DFT (PBEsol) gives CoReAs2 (space group P63/mmc) a volume per atom of 14.5 A^3/atom.
HSE06 hybrid DFT predicts that tetragonal Sc$_2$SSe$_2$ (space group I4$_1$md) (at 2 GPa) has a volume per atom of 31.3 A^3/atom.
r2SCAN meta-GGA predicts that double perovskite tricalcium tungstate (at 4.5 GPa) has a volume per atom of 12.6 A^3/atom. Measurements on Ca3WO6 (P21/c) at ambient pressure find a volume of 12.91 Å³/atom (diffraction).
DFT (PBEsol) gives CsKNa2Te2 (space group Pmma) a volume per atom of 36.8 A^3/atom.